First-principles data

- SiGe (space group Pmma), +1.2% uniaxial strain along [001]: HSE06 (remark: doubtful: it includes the strain energy of another functional's geometry) energy relative to the unstrained cell 3.834 meV/atom
- PbCaO2 (lead calcium oxide) (space group No. 187): MACE-MPA-0 (machine-learned potential) bulk modulus 96 GPa
- Zr3Al3C5 (space group P63/mmc), -3% biaxial strain in the (10-10) plane: PET-OMat-S (machine-learned potential) energy relative to the unstrained cell 30.07 meV/atom, mean in-plane stress, positive in tension -13.70 GPa
- LaNi2SnSi (space group I4mm): r2SCAN energy of formation -0.64 eV/atom
- In4Se3S (space group P-6m2): PET-OMat-S+D3(BJ) (machine-learned potential) energy of formation -0.51 eV/atom
- ZrSiO4 (space group Cmmm): HSE06@PBE theoretical band gap 3.35 eV; vs expt.: ZrSiO4 (phase not stated): band gap 6.5 eV
- macedonite (lead(II) titanate), -1.6% (001) biaxial strain: PET-MAD-S 1.6 (machine-learned potential) volume 13.3 Å³/atom; vs expt.: unstrained PbTiO3 (P4mm): volume 12.67 Å³/atom (158 K, diffraction)
- TiRh2CuAl8 (space group Cmmm), +1.5% uniaxial strain along [001]: PET-OMAD-S (machine-learned potential) volume 17.4 Å³/atom
- HfNbTi2O8 (hafnium niobium titanium oxide) (space group No. 35), +2% strain applied along the [100] axis: PBEsol net moment 0.06 μB/atom
- HfZrTiN3 (hafnium zirconium titanium nitride) (space group No. 12), +1% (001) biaxial strain: PBE density of states within about 0.4 eV of the Fermi level 0.325 states/eV per atom
- NbW2MoSe8 (niobium tungsten molybdenum selenide) (space group No. 25), -2.25% (010) biaxial strain: GFN1-xTB (tight binding) volume 18.0 Å³/atom
- Bi4As (bismuth arsenide) (space group No. 139): PBE volume 29.6 Å³/atom